r²SCAN predicts that Ir2SbAsTe2 (P21) has a net moment of 0.0 μB/atom.
r²SCAN predicts that Cs₅Pb₆O₉ (C2/m) has an energy of formation of -1.3 eV/atom.
r²SCAN gives Lu₄O₅S (P3̄m1) a net moment of 0.0 μB/atom.
r²SCAN predicts that LiCaSb (P63/mmc) has a volume of 25 Å³/atom.
HSE predicts that In2ZrI6 (P21/c) has a computed band gap of 1.9 eV.
GGA-PBE predicts that Lu₃AlO (Pm3̄m) has an energy of formation of -1.3 eV/atom.
r²SCAN gives TiN (P63/mmc) a net moment of 0.0 μB/atom.
HSE gives LiBaP₇ (P1̄) a computed band gap of 2.7 eV.
GGA-PBE predicts that TbTa₂B₆ (P6/mmm) has an energy of formation of -0.7 eV/atom.
r2SCANh predicts that Ra₂TeF₂ (P3̄m1) has a volume of 32 Å³/atom.
r²SCAN gives Li₂ZnO₂ (P222) a net moment of 0.0 μB/atom.
r²SCAN predicts that MnFeAs (P6̄2m) has a volume of 14 Å³/atom. When MnFeAs (P-62m) is measured, the volume is 13.38 Å³/atom (diffraction).
r2SCAN+rVV10 gives K4ZnAs2 (R-3m) a volume of 36 Å³/atom. When it is measured, the volume is 36.67 Å³/atom (293 K, diffraction).
r2SCAN+rVV10 predicts that CuIn₅Se₈ (P4̄2m) has a net moment of 0.0 μB/atom.
r2SCAN+U predicts that La3YFe4O12 (Pm) has a density of 6.36 g/cm³ and an energy above competing phases of 11 meV/atom.
a fit to the RPA's screening (on r2SCAN's bands) predicts that NaMg₃InS₅ (C2/m) has an inverse range of the screening of 1.27 Å⁻¹.